Crystal & Space group & System & Method & Remark & Result & observed \\
\hline
BaSrCdAs₂ & Cmc2₁ & - & SG4 & - & theoretical widest gap near the Fermi level 0.579 eV; theoretical gap between filled and empty levels 0.579 eV & - \\
MgZn3S4 & P3m1 & - & HSE06 & - & theoretical widest gap near the Fermi level 3.493 eV; theoretical gap between filled and empty levels 3.493 eV & Zn0.75Mg0.25S (alloy, P63mc): band gap = 3.95 eV (film, 300 K, optical transmission) \\
In3Ga2Al3P8 & Cm & Cd substituting for In (site 2 of 3), 1 in 6 & HSE06 & - & theoretical widest gap near the Fermi level 1.716 eV; theoretical gap between filled and empty levels 0.000 eV & - \\
Ga₄BNP₄ & R3m & - & HSE06 & - & theoretical widest gap near the Fermi level 0.580 eV; theoretical gap between filled and empty levels 0.580 eV & - \\
Na₂Li₂NpO₅ & Cm & - & HSE06 & doubtful & theoretical widest gap near the Fermi level 3.959 eV & - \\
hexagonal dilithium peroxide & P6₃/mmc & chromium substituting for lithium (site 1 of 2), 1 in 36 & r²SCAN & doubtful & theoretical widest gap near the Fermi level 0.669 eV & undoped LiO (P63/mmc): optical gap = 3.0 eV (powder, 295 K, UV/Vis diffuse reflectance) \\
wolframite indium orthoniobate & - & nickel substituting for indium, 1 in 4 & HSE06 & doubtful & theoretical widest gap near the Fermi level 1.901 eV; theoretical gap between filled and empty levels 1.901 eV & - \\
Ba4GeTeI2 & P2/m & neutral Ba vacancy (next to 2 Ge, 3 I and 1 Te), 32-atom cell & HSE06 & - & theoretical widest gap near the Fermi level 0.555 eV; theoretical gap between filled and empty levels 0.555 eV; net spin moment of the cell 2 μB; largest spin moment on one atom 0.469 μB & - \\